LiFePb₂O₆ [R3]; LDA+SOC; net magnetization 0.12 μB per atom
Zr₃Si₃N₈ [R3]; B3LYP; calculated width of the largest electronic gap close to EF 4.044 eV; calculated HOMO-LUMO gap 4.044 eV
Ti₂Ni₂Cu₂InAl [P4̄m2], neutral Cu on the Ti site (14-fold site), pure-element reservoirs, 32-atom supercell; DFT (PBEsol); E_f 1.39 eV
Fr₂Ni₃S₄ [Fmmm], (110) slab, 10.1 Å thin film; DFT (r2SCAN); average nearest-neighbor distance 2.458 Å; separation of the film's two opposite outermost atomic planes 8.318 Å; smallest interatomic separation 2.091 Å
Fe₂CoB₂ [P4/mbm], (101) slab, 3.8 Å thin film; PET-OMat-S (machine-learned potential); surface energy γ 2.84 J/m^2
LaYAuZn [P4mm], neutral native Au interstitial, pure-element reservoirs, 32-atom supercell; DFT (r2SCAN) (remark: doubtful: a label or description may not fit the structure that was computed); E_f 0.21 eV
CrNi₃S₄ [P4̄3m]; DFT (LDA); DOS near EF (about ±0.4 eV) 0.799 states/eV per atom; spin polarisation near the Fermi level -5.99 %; largest atomic spin magnetic moment 0.150 μB
ordered MoS₁.₅Se₀.₅ [R3m], neutral missing Mo atom (site 4 of 4), pure-element reservoirs, 36-atom supercell; PET-MAD-S 1.6 (machine-learned potential) (remark: doubtful: it includes the strain energy of another functional's geometry); E_f 5.52 eV
ordered MgS₀.₅Te₀.₅ [R3m], (112̄0) slab, 6.4 Å thin film; WC; VBM depth below vacuum 5.68 eV
TmZnSn₂ [P4/nmm]; PBEsol+SOC; DOS near EF (about ±0.2 eV) 2.424 states/eV per atom; largest atomic spin magnetic moment 1.101 μB; maximum absolute local orbital moment 2.038 μB
Ti3Rh4Au [R-3m], (10-10) surface, 6.3 Å film; DFT (PBEsol); DOS near EF (about ±0.2 eV) 0.802 states/eV per atom
YNiCuZn [R3m], (112̄0) slab, 8.3 Å thin film; DFT (r2SCAN); surface energy γ 1.48 J/m^2
MgPt₃O₈ [R3̄m], isolated sheet, 1L; MACE-MPA-0+D3(BJ) (machine-learned potential); cleavage energy Ecl 0.36 J/m^2
Ti₄AuGaC₂ [P6̄m2], neutral missing Ti atom (site 2 of 2), pure-element reservoirs, 32-atom supercell; r2SCAN+SOC (remark: doubtful: it includes the strain energy of another functional's geometry); E_f 4.55 eV
TaSnSe₂ [P6̄m2], (112̄0) slab, 5.1 Å thin film; hybrid DFT (HSE06) (remark: doubtful: it includes the strain energy of another functional's geometry); surface energy γ 0.90 J/m^2
Zr₂PdAu₃ [P4mm], neutral Zr on the Au site (next to 5 Au and 5 Zr), cell size N_atoms = 24; r2SCAN+SOC; DOS near EF (about ±0.4 eV) 0.604 states/eV per atom
IrPd₅ [P6̄m2], Pt-for-Pd substitution (site 2 of 3), substitution level 1/45; DFT (r2SCAN); unit-cell parameter a 2.743 Å; unit-cell parameter c 13.65 Å; average bond length at the dopant site (12 nearest neighbors) 2.769 Å; relative variation of the volume per atom 0.030 %
Rb₂CdFCl₃ [Immm], (100) slab, 11.1 Å thin film; r2SCAN+D3(BJ)-ATM; EA 2.30 eV
Si2Te, neutral Si vacancy (next to 2 Si and 2 Te) in a sheet, 24-atom cell; hybrid DFT (HSE06) (remark: doubtful); E_vac − EF 4.18 eV
Ru₃Ni [P6̄m2], (112̄0) slab, 6.7 Å thin film; DFT (r2SCAN); average nearest-neighbor distance 2.480 Å; separation of the film's two opposite outermost atomic planes 5.247 Å; smallest interatomic separation 2.357 Å
Ru₂IrSi₃ [P4/mmm]; DFT (PBEsol); DOS near EF (about ±0.2 eV) 0.518 states/eV per atom
ScZr3Rh12 [P4/mmm]; GAM; DOS near EF (about ±0.4 eV) 0.976 states/eV per atom
MgBeZn2O4 [I-42m], (100) surface, 11.0 Å film; DFT (r2SCAN); VBM depth below vacuum 6.39 eV
L12 MnNi3 [Pm-3m], Sc substituting for Ni, 1 in 24; DFT (r2SCAN); DOS near EF (about ±0.4 eV) 0.624 states/eV per atom; spin polarisation near the Fermi level -28.88 %; largest atomic spin magnetic moment 3.621 μB
TiCu₇Al₅ [C2], Zn-for-Al substitution (next to 6 Cu), substitution level 1/10; HISS; DOS near EF (about ±0.4 eV) 0.251 states/eV per atom
InAlGa₆Sb₈ [Pm], dopants on nearby sites; DFT (PBEsol); pairwise interaction energy ΔE_int (positive = repulsive) -0.007 eV
Sr₃SiO [Pnma], (001) slab, 10.6 Å thin film; hybrid DFT (HSE06); calculated Eg 0.46 eV [experimental value: Sr3SiO (Pnma): optical gap = 0.84 eV (from a Tauc plot for a direct gap, at room temperature, by diffuse reflectance, on a pressed powder)]
CaCo₂Sb₂ [I4/mmm], (101) slab, 11.8 Å thin film; hybrid DFT (HSE06); DOS near EF (about ±0.2 eV) 0.190 states/eV per atom; spin polarisation near the Fermi level 61.32 %; largest atomic spin magnetic moment 1.895 μB
TiW₂NbSe₈ [P6̄m2], neutral Ti on the W site, pure-element reservoirs, 36-atom supercell; rVV10; E_f -1.03 eV
B20 PtAl, Mg-for-Al substitution, substitution level 1/16; HSE12s; DOS near EF (about ±0.4 eV) 0.238 states/eV per atom
Ni₄Au₃ [I4/mmm], (100) slab, 6.9 Å thin film; DFT (r2SCAN); net magnetization 0.46 μB per atom
Be4Sn4P6BiSb [P1]; optB86b-vdW (remark: doubtful: the gap is so narrow that the bands may be inverted); harmonic mean of the directional hole effective masses 0.154 m_e